DFT results

At the GGA-PBE level, tetragonal BaPbTi2O6 [I4mm] shows a mean electronic relative permittivity of 5.652, a long-wavelength refractive index (mean over directions) of 2.377 and a birefringence (extraordinary less ordinary index) of -0.132.
At the GGA-PBEsol level, orthorhombic InGa2N3 [Cmc21] (remark: doubtful) shows a mean electronic relative permittivity of 6.854 and a long-wavelength refractive index (mean over directions) of 2.618. When InGa2N3 (alloy, P63mc) is measured, the electronic permittivity is 5.48 (film, NIR-UV spectroscopic ellipsometry).
At the GGA-PBE level, orthorhombic LiO4Cl [Cmcm] shows a mean electronic relative permittivity of 2.284 and a long-wavelength refractive index (mean over directions) of 1.511.
At the GGA-PBEsol level, rock-salt LiCl shows a mean electronic relative permittivity of 3.073, a long-wavelength refractive index (mean over directions) of 1.753 and a birefringence (extraordinary less ordinary index) of 0.000. In the lab, it shows an electronic permittivity of 2.78 and a refractive index of 1.662 (at 589.3 nm, immersion method).
At the GGA-PBE level, ScGaN2 [R-3m] shows a mean electronic relative permittivity of 9.075 and a long-wavelength refractive index (mean over directions) of 3.012.
At the GGA-PBEsol level, monoclinic Bi4O4I3Br [Pm] shows a mean electronic relative permittivity of 7.858 and a long-wavelength refractive index (mean over directions) of 2.803.
According to GGA-PBE, rhombohedral NaAlSSe [R3m] has a mean electronic relative permittivity of 5.832.
According to LDA, tetragonal CsHF2 [I4/mcm] has a mean electronic relative permittivity of 2.276, a long-wavelength refractive index (mean over directions) of 1.509 and a birefringence (extraordinary less ordinary index) of 0.005.
At the GGA-PBE level, ZnO [F-43m] (remark: doubtful) shows a mean electronic relative permittivity of 7.301. In the lab, ZnO (P63mc) shows an electronic permittivity of 3.72.
At the GGA-PBEsol level, tetragonal CsAgCl2 shows a mean electronic relative permittivity of 3.352, a long-wavelength refractive index (mean over directions) of 1.831 and a birefringence (extraordinary less ordinary index) of -0.050.
At the GGA-PBE level, tetragonal ordered Hf0.5Ti0.5O2 [P4/nbm] shows a mean electronic relative permittivity of 5.997, a long-wavelength refractive index (mean over directions) of 2.449 and a birefringence (extraordinary less ordinary index) of 0.144. In experiments on Hf0.5Ti0.5O2 (orthorhombic, Pbcn), the refractive index is 2.08 (film, at 550 nm, as deposited, XPS Hf:Ti 0.48:0.52).
According to r²SCAN, NaLi3PbO4 [P-1] has a mean electronic relative permittivity of 3.774 and a long-wavelength refractive index (mean over directions) of 1.943.
At the GGA-PBE level, tetragonal LuOCl [P4/nmm] shows a mean electronic relative permittivity of 3.675, a long-wavelength refractive index (mean over directions) of 1.917 and a birefringence (extraordinary less ordinary index) of -0.222.
According to LDA, half-Heusler LiZnAs (remark: doubtful) has a mean electronic relative permittivity of 12.66 and a long-wavelength refractive index (mean over directions) of 3.558.
At the GGA-PBEsol level, monoclinic MgGeO2 [Pm] shows a mean electronic relative permittivity of 4.744 and a long-wavelength refractive index (mean over directions) of 2.178.
According to GGA-PBEsol, tetragonal BiVO4 [P4/nbm] has a mean electronic relative permittivity of 8.028 and a long-wavelength refractive index (mean over directions) of 2.833. When BiVO4 (phase not stated) is measured, the refractive index is 2.45 (single crystal, at 670 nm, mean refractive index).
According to GGA-PBEsol, monoclinic KTl2Bi3S6 [C2/m] (remark: doubtful: it relaxed to a cell whose proportions differ from the given one's by over 8%) has a mean electronic relative permittivity of 12.93 and a long-wavelength refractive index (mean over directions) of 3.596.
At the GGA-PBEsol level, monoclinic Sn2SiGe3N8 [Pm] shows a mean electronic relative permittivity of 5.506.
At the GGA-PBEsol level, zinc-blende GeC shows a mean electronic relative permittivity of 7.954, a long-wavelength refractive index (mean over directions) of 2.820 and a birefringence (extraordinary less ordinary index) of 0.000.
At the LDA level, trigonal Mg3CdZn2O6 [P3m1] (remark: doubtful) shows a mean electronic relative permittivity of 4.082 and a long-wavelength refractive index (mean over directions) of 2.020.
At the GGA-PBEsol level, orthorhombic ZrS2 [Pca21] (remark: doubtful) shows a mean electronic relative permittivity of 13.47 and a long-wavelength refractive index (mean over directions) of 3.670. When ZrS2 (CdI2 type, P-3m1) is measured, the electronic permittivity is 9.23 (in the basal plane, 298 K, infrared reflectance). When ZrS2 (P-3m1) is measured, the refractive index is 1.74 (along c).
According to GGA-PBE, InGaAl2O6 [R3] has a mean electronic relative permittivity of 4.021, a long-wavelength refractive index (mean over directions) of 2.005 and a birefringence (extraordinary less ordinary index) of -0.045.
According to LDA, rhombohedral ordered Al0.5In1.5O3 [R3] has a mean electronic relative permittivity of 4.464 and a long-wavelength refractive index (mean over directions) of 2.113.
According to GGA-PBE, zinc-blende GaN has a mean electronic relative permittivity of 6.163. In the lab, it shows an electronic permittivity of 5.35 (zinc blende, single crystal, 300 K).
According to GGA-PBEsol, MgZn3Se4 [P-43m] has a mean electronic relative permittivity of 6.649, a long-wavelength refractive index (mean over directions) of 2.579 and a birefringence (extraordinary less ordinary index) of 0.000.
At the GGA-PBE level, cubic MgTe [F-43m] shows a mean electronic relative permittivity of 5.495, a long-wavelength refractive index (mean over directions) of 2.344 and a birefringence (extraordinary less ordinary index) of 0.000.
According to GGA-PBEsol, tetragonal Hf2ZrTiO8 [I-4] has a mean electronic relative permittivity of 5.574, a long-wavelength refractive index (mean over directions) of 2.361 and a birefringence (extraordinary less ordinary index) of -0.139.
According to GGA-PBEsol, trigonal ScAlP2 [P3m1] has a mean electronic relative permittivity of 9.089 and a long-wavelength refractive index (mean over directions) of 3.015.
At the GGA-PBE level, cubic ordered Na0.25Li0.75F [Pm-3m] shows a mean electronic relative permittivity of 1.986, a long-wavelength refractive index (mean over directions) of 1.409 and a birefringence (extraordinary less ordinary index) of 0.000.
According to GGA-PBEsol, tetragonal ZrTiSi2O8 [P-4m2] has a mean electronic relative permittivity of 2.454.
At the LDA level, trigonal MgCdZn2O4 [P3m1] (remark: doubtful) shows a mean electronic relative permittivity of 5.387 and a long-wavelength refractive index (mean over directions) of 2.321.
At the GGA-PBEsol level, AlGaO3 [R-3] shows a mean electronic relative permittivity of 3.772, a long-wavelength refractive index (mean over directions) of 1.942 and a birefringence (extraordinary less ordinary index) of -0.013.